PET-OMAD-S (machine-learned potential) run on LaPtCu4 (P-6m2) finished: elastic stiffness coefficient c44 = 32.89 GPa, VRH Poisson's ratio = 0.363, speed of sound (longitudinal, polycrystalline) = 4.008 km/s, shear sound speed (polycrystalline) = 1.857 km/s, θD from elastic constants = 247.6 K
r2SCAN meta-GGA run on Cd3LiO4Rb (Cm, no. 8) finished: me* = 0.26 mₑ
vdW-DF2 run on GaVZn2 (P4/mmm, no. 123) finished: DOS near EF (about ±0.2 eV) = 0.382 states/eV per atom, mean Fermi speed = 3.941 10⁵ m/s, isotropic shear modulus μ (Hill approximation) = 55.01 GPa, Hill-averaged Young's modulus = 137.2 GPa, elastic stiffness coefficient c11 = 161.2 GPa, elastic stiffness coefficient c12 = 60.61 GPa
r2SCAN meta-GGA run on NaO6Pb2Sc (R3, no. 146), +1% biaxial strain in the (10-10) plane finished: strain energy Es = 1.520 meV per atom, average in-plane normal stress (+ tensile, − compressive) = 1.821 GPa
PET-OMAD-S (machine-learned potential) run on ordered CGe0.5Si3.5 (R3m, no. 160) finished: isotropic shear modulus μ (Hill approximation) = 56.61 GPa, Hill-averaged Young's modulus = 144.0 GPa, elastic stiffness coefficient c11 = 165.3 GPa, elastic stiffness coefficient c12 = 52.04 GPa, elastic stiffness coefficient c13 = 71.16 GPa, elastic stiffness coefficient c33 = 256.2 GPa
r2SCAN meta-GGA run on In5Ga2Sb3As4 (R3m), -3.6% uniaxial strain along [0001] finished: volume = 29.1 A^3/atom
r2SCAN+rVV10 run on CN5Ti6 (R32, no. 155) finished: formation energy = -1.44 eV per atom
HSE12 run on B2 rhodium aluminide finished: volume = 13.0 A^3/atom
BEEF-vdW run on SnTe2 (P-3m1) finished: lowest zone-centre optic mode frequency (negative when imaginary) = 90.30 cm⁻¹
TASK run on AcKSe4Sn2 (I4/mmm, no. 139) finished: hole effective mass (harmonic mean over directions) = 0.105 mₑ
PET-MAD-S 1.6+D3(BJ) (machine-learned potential) run on AlGaPSb (P-4m2, no. 115) finished: isotropic shear modulus μ (Hill approximation) = 36.28 GPa, Hill-averaged Young's modulus = 91.69 GPa, elastic stiffness coefficient c11 = 120.3 GPa, elastic stiffness coefficient c12 = 25.34 GPa, elastic stiffness coefficient c13 = 47.61 GPa, elastic stiffness coefficient c33 = 100.3 GPa
MVS run on ZnS (P3m1), +2% biaxial strain in the (11-20) plane finished: calculated band gap = 3.11 eV; vs measured: unstrained ZnS (cubic, F-43m): band gap = 3.8 eV (single crystal)
HSE06 hybrid DFT run on La2MgO6Sn (R-3, no. 148), +2.4% uniaxial strain along [0001] finished: volume = 13.0 A^3/atom
GW (G0W0@HSE06) run on LiY2AuO2Te2 (P-4m2), +1.6% uniaxial strain along [100] finished: calculated direct band gap = 2.303 eV
HISS run on AgAl7La2 (P4mm, no. 99) finished: compression modulus = 79 GPa
SevenNet-0 (machine-learned potential) run on In2PAs (P3m1), +2.4% biaxial strain in the (0001) plane (remark: without LO-TO splitting) finished: maximum zone-center phonon frequency (no LO-TO splitting) = 302 cm⁻¹
rigid-ion Morse (force field) run on Ba2O5Sc2 (P4/mmm, no. 123), at 6 GPa finished: lowest zone-centre optic mode frequency (negative when imaginary) = 90.17 cm⁻¹
B3LYP run on ordered Mg0.5Zn0.5O (P-4m2, no. 115), +2% uniaxial strain along [001], other dimensions held finished: calculated direct band gap = 4.007 eV; vs measured: Mg0.5Zn0.5O (alloy, P63mc): band gap = 4.5 eV (film)
DFT (PBEsol) run on C5MoSi3Ti (P3m1, no. 156) finished: volume = 11.3 A^3/atom
AM05 run on Ag3AuTi2 (P4mm, no. 99), on the lattice of Sc2AuAg3 finished: calculated band gap = 0.00 eV
r2SCAN+D3(BJ) run on ordered Zr0.5Ti0.5Te2 (P2/m, no. 10) finished: unit cell dimension a = 6.604 Å, lattice constant b = 3.887 Å, unit-cell edge length c = 6.738 Å, calculated density = 6.236 g/cm3, average distance from each atom to its closest neighbor = 2.804 Å, angle β between the conventional lattice vectors a and c = 90.01 degrees; vs measured: c = 6.55 Å (X-ray diffraction, on the paper's own axes)
PBEsol+SOC run on FeIn (Pm-3m) finished: DOS near EF (about ±0.2 eV) = 1.334 states/eV per atom, largest on-site spin moment = 2.244 μB, largest magnitude of the atomic orbital moment μL = 0.117 μB
HSE06 hybrid DFT run on O6SeSnSr (P312, no. 149), on the lattice of CaSnSeO6 finished: calculated direct band gap = 4.637 eV
DSH+SOC run on CuC2NH2Br (P-1, no. 2) finished: calculated band gap = 3.50 eV
HSE06 hybrid DFT run on rutile-type iridium(IV) oxide, -3% uniaxial strain along [001] finished: DOS near EF (about ±0.2 eV) = 0.380 states/eV per atom
HSE12 run on B6HfSc2 (P6/mmm, no. 191) finished: elastic stiffness coefficient c33 = 440.1 GPa, elastic stiffness coefficient c44 = 235.7 GPa, VRH Poisson's ratio = 0.109, speed of sound (longitudinal, polycrystalline) = 9.316 km/s, shear sound speed (polycrystalline) = 6.172 km/s, θD from elastic constants = 936.5 K
r2SCAN meta-GGA run on ordered CdSe0.125Te0.875 (P-4m2, no. 115) finished: volume = 34.4 A^3/atom
MVS run on BaCrF6 (R-3m, no. 166), -0.5% biaxial strain in the (0001) plane finished: DOS near EF (about ±0.2 eV) = 0.841 states/eV per atom, degree of spin polarisation around EF = 100 %, largest on-site spin moment = 2.057 μB
PET-OMAD-S (machine-learned potential) run on AsB2Sb (R3m, no. 160) finished: isotropic shear modulus μ (Hill approximation) = 82.59 GPa, Hill-averaged Young's modulus = 199.3 GPa, elastic stiffness coefficient c11 = 228.9 GPa, elastic stiffness coefficient c12 = 57.40 GPa, elastic stiffness coefficient c13 = 47.83 GPa, elastic stiffness coefficient c33 = 256.0 GPa
HISS run on CoMnNiSn (F-43m, no. 216), on the lattice of MnCoNiAl finished: calculated band gap = 0.00 eV
PET-MAD-S 1.6 (machine-learned potential) run on As2HgK2Na2 (R-3m, no. 166) finished: elastic stiffness coefficient c11 = 30.80 GPa, elastic stiffness coefficient c12 = 8.47 GPa, elastic stiffness coefficient c13 = 10.41 GPa, elastic stiffness coefficient c33 = 41.25 GPa, elastic stiffness coefficient c44 = 0.18 GPa
SevenNet-0 (machine-learned potential) run on La2Pd2PSbO2 (P4mm) (remark: doubtful: it relaxed to a cell whose proportions differ from the given one's by over 8%) finished: compression modulus = 85 GPa